First-principles data

crystal, symmetry, case, functional, remark, result, lab value
NiTi2B3, R-3m, -, r²SCAN, -, theoretical electronic band gap 0.00 eV, -
GaNbO2, P21, -, r²SCAN, the magnetic order is undecided, net magnetic moment μ 0.03 Bohr magnetons per atom, -
CuCo2Ti8C8, P4/nmm, -, r²SCAN, -, bulk modulus K 240 GPa, -
VTa4B2As, I4/mcm, -, r²SCAN, -, modulus of elasticity in shear 167.8 GPa; Young's modulus 413 GPa, -
ZnGeC, P1, no spin, r²SCAN, -, volume 16.8 Å^3/atom, -
Ti3YO6, Ia-3, -, r2SCAN+U, -, modulus of elasticity in shear 63 GPa; Young's modulus 170 GPa, -
TiSbO2, Cmc2_1, -, r2SCAN+U, -, net magnetic moment μ 0.00 Bohr magnetons per atom, -
AlInCo2O6, R3, without spin polarization, r2SCAN+U, -, theoretical electronic band gap 2.88 eV, -
RuZn3O5, Pmma, -, r²SCAN, -, largest local moment 1.13 μ_B; J_s 0.00 T; energy advantage of parallel spin alignment over the best alternative arrangement -74 meV per magnetic atom, -
copper(II) ferrite, C2/m, -, r2SCAN+U, -, bulk modulus K 133 GPa, -
Mg3FeInN4, Pna21, -, r²SCAN, -, formation energy from the elements -0.56 eV atom⁻¹, -
dysprosium vanadate, P4/nbm, -, HSE, 4f levels left out, theoretical electronic band gap 3.75 eV, "DyVO4 (I41/amd): band gap 3.65 eV (powder, diffuse reflectance)"